Formula	Space group	System	Method	Remark	Result	observed
TaSnS4	P-6m2	-	r2SCAN+rVV10	-	mean atomic volume 21.1 A^3/atom	-
Bi2RuFeO6	R3	under biaxial strain of +1.6% in the (0001) plane	DFT (PBE)	-	D(E) averaged from about 0.2 eV below to about 0.2 eV above EF 0.732 states/eV per atom; spin polarization near the Fermi level 25.69 %; largest atomic spin magnetic moment 3.682 μB; E_strain 4.504 meV atom⁻¹; ⟨σ∥⟩ (tension positive) 3.520 GPa	-
BaHgAs	P63/mmc	-	PET-OMAD-S (machine-learned potential)	-	mean atomic volume 29.5 A^3/atom	-
Mg2ZrTiS6	R3	-3% uniaxial strain along [11-20]	DFT (PBE)	-	lowest zone-centre optic mode frequency (negative when imaginary) 89.01 cm⁻¹	-
BaMg2F6	P-3m1	-	DFT (PBEsol)	-	effective mass of electrons 0.48 mₑ	-
simple cubic elemental silicon	-	-	r2SCAN meta-GGA	-	mean atomic volume 16.1 A^3/atom	Si (Fd-3m): volume 20.02 Å³/atom (diffraction)
Sr2ZrSnO6	Pmm2	-	DFT (PBE)	-	density 5.612 g/cm^3; mean nearest-neighbor separation 2.216 angstrom; cell parameter a 4.154 angstrom; unit-cell edge length b 8.243 angstrom; c 4.158 angstrom; mean bond length between the Sn site and its 5 nearest neighbours 2.061 angstrom	-
Hf2TaGeO8	Pmm2	-	DFT (PBEsol)	-	longest O bond length in the first coordination shell 2.646 angstrom	-
orthorhombic dicalcium silicide	-	-3% strain along [010], no Poisson relaxation	SevenNet-0+D3(BJ) (machine-learned potential)	-	E_strain 5.541 meV atom⁻¹; σ (uniaxial, tension positive) -2.297 GPa	-
WCo3	Pm-3m	-	PET-OMat-S (machine-learned potential)	-	lowest zone-centre optic mode frequency (negative when imaginary) 143.9 cm⁻¹	-
Rb2MnV4O13	I4mm	-	r2SCAN meta-GGA	-	largest atomic spin magnetic moment 2.470 μB	-
Hf2Ti3CN4	C2/m	-	PET-OMat-S (machine-learned potential)	without LO-TO splitting	maximum zone-center phonon frequency (no LO-TO splitting) 698 cm⁻¹	-
HfZr3S8	R-3m	-	SevenNet-0 (machine-learned potential)	without LO-TO splitting	maximum zone-center phonon frequency (no LO-TO splitting) 270 cm⁻¹	-
Zn4SSe3	Pm	-	DFT (PBEsol)	-	mean atomic volume 21.6 A^3/atom	-
Mo4Te7S	Cm	-	rev-vdW-DF2	-	shortest center-to-vertex distance in the S coordination polyhedron 2.423 angstrom; longest S bond length in the first coordination shell 2.451 angstrom	-
aluminium trichloride	C2/m	under biaxial strain of -0.75% in the (001) plane	PBE+D3(BJ)	-	lowest zone-centre optic mode frequency (negative when imaginary) 116.3 cm⁻¹; one-third of the trace of the high-frequency dielectric tensor 3.127; n_avg (long-wavelength limit, mean over directions) 1.768	unstrained AlCl3 (C2/m): refractive index 1.56 (at 589 nm)
cubic perovskite potassium trifluoromanganate	Pm-3m	↑↓↑↓ spin stacking of (001) planes	DFT (PBE)	-	net magnetic moment μ 0.00 μ_B/atom	-
ferroelectric lithium metaniobate	R3c	R3c before relaxation	DFT (PBE)	-	density 4.506 g/cm^3; mean nearest-neighbor separation 1.924 angstrom; cell parameter a 5.190 angstrom; c 14.02 angstrom; smallest separation between any niobium atom and another atom 1.884 angstrom	density 4.64 g/cm³ (trigonal, X-ray density), a = 5.148, c = 13.863 Å (hexagonal axes)
Y4MgZnS8	F-43m	+1.5% uniaxial deformation along [111]	DFT (PBEsol)	-	mean atomic volume 23.6 A^3/atom	-
Hf2Zr3O10	I4/mmm	under biaxial strain of +3.6% in the (001) plane	DFT (PBEsol)	-	out-of-plane strain normal to (001) -1.211 %	-
Mo3SSe5	-	freestanding sheet	DFT (PBE)	doubtful	conduction band minimum below the vacuum level 3.82 eV	-
strontium tin oxide	Cmcm	-	r2SCAN meta-GGA	-	density 6.346 g/cm^3; mean nearest-neighbor separation 2.173 angstrom; cell parameter a 3.194 angstrom; unit-cell edge length b 10.80 angstrom; c 7.719 angstrom; smallest separation between any tin atom and another atom 2.058 angstrom	SrSnO3 (orthorhombic, Pnma): density 6.56 g/cm³ (powder, X-ray density)
HfZr2Ti2N5	I4/mmm	under biaxial strain of -2.4% in the (110) plane	DFT (PBE)	-	D(E) averaged from about 0.2 eV below to about 0.2 eV above EF 0.401 states/eV per atom; E_strain 26.09 meV atom⁻¹; ⟨σ∥⟩ (tension positive) -16.29 GPa	-
MgCdZn2O4	Amm2	-	r2SCAN+D3(BJ)	-	effective mass of electrons 0.23 mₑ	-
WMo3S4Te4	Pm	under biaxial strain of +3% in the (001) plane	DFT (PBE)	-	hole effective mass mh* harmonically averaged over directions 0.897 mₑ	-
Mg2ZnHgSTe3	Pmm2	under biaxial strain of -1% in the (001) plane	r2SCAN meta-GGA	-	effective mass of electrons 0.15 mₑ	-
PdNi3	Cmmm	+0.5% uniaxial deformation along [001]	DFT (PBE)	-	net magnetic moment μ 0.59 μ_B/atom	unstrained Ni0.75Pd0.25 (alloy, Fm-3m): saturation moment per atom 0.59 μB
C15 CaAl2	Fd-3m	-	DFT-LDA	-	mean atomic volume 20.1 A^3/atom	volume 21.49 Å³/atom (diffraction)
TaMo7N8	P3m1	-	LAK	-	D(E) averaged from about 0.4 eV below to about 0.4 eV above EF 0.419 states/eV per atom	-
Pt2Ni2GeSi3	P4mm	-	PET-OMat-S (machine-learned potential)	-	enthalpy of formation -0.39 eV per atom	-
HfTi3O8	Immm	+0.75% uniaxial deformation along [010]	r2SCAN meta-GGA	doubtful	effective mass of electrons 1.12 mₑ	-
In4N2PAs	I-42m	-	PET-OMAD-S (machine-learned potential)	-	mean atomic volume 20.6 A^3/atom	-